revPBE+D3(BJ) gives a (11-20)-oriented AgSbTe₂ surface [#166] (4.4 Å thin film) a calculated lowest direct band-gap energy E_dir of 0.736 eV. PET-OMAD-S (machine-learned potential) predicts that a (10-10)-oriented PtCuSn₂ surface [#164] (3.5 Å thin film) has a surface formation energy of 0.9 J m-2. r2SCAN meta-GGA predicts that Y2ScInN4 [C2/m] (remark: doubtful: it includes the strain energy of another functional's geometry) has a heat of formation of -1.5 eV atom⁻¹. r²SCAN+SOC predicts that a (0 1 0)-oriented TiTaSi₄ surface [#38] (5.3 Å thin film) has a workfunction of 4.7 eV. r2SCAN meta-GGA gives NaBeAs [P63/mmc] an average volume per atom of 19 A^3/atom. Experimentally, it has a volume of 18.85 Å³/atom (diffraction). HSE06 hybrid DFT gives a sheet of GeBiSbTe4 [R3m] (1 layer) a calculated bandgap energy of 0.5 eV. Measurements on bulk GeBiSbTe4 (trigonal, R-3m) find a band gap of 0.2 eV. revPBE predicts that a (0 1 0)-oriented PtNiGeSi surface [#26] (18.0 Å thin film) has a D(E) averaged from about 0.2 eV below to about 0.2 eV above EF of 0.408 states/eV per atom. DFT (PBE) gives the As_Ge defect (next to 1 Ge and 3 Si) in GeSi₂ [#2] (1/8 substitution) a calculated largest gap near EF of 0.209 eV and a calculated electronic gap between occupied and empty levels of 0.000 eV. DFT (PBE) gives the (110) surface of SnGe [F-43m] (11.0 Å film, hydrogen-capped) a z_max − z_min of the non-H nuclei in the slab of 8.676 angstrom and a minimum interatomic distance excluding H atoms of 2.661 angstrom. DFT (PBEsol) predicts that K3NaTeSO8 [P3m1] (remark: doubtful: the cell and its end members may not have kept one structure) has a formation energy referenced to the P-3m1 phases of K₃NaS₂O₈ and K₃NaTe₂O₈ of 18.97 meV atom⁻¹. DFT-LDA predicts that the neutral Cuᵢ defect in antifluorite K₂Se (supercell of 24 atoms) has a calculated largest gap near EF of 1.754 eV and a calculated electronic gap between occupied and empty levels of 0.000 eV. DFT (PBEsol) predicts that YLiSi [P-62m] has an average volume per atom of 19 A^3/atom.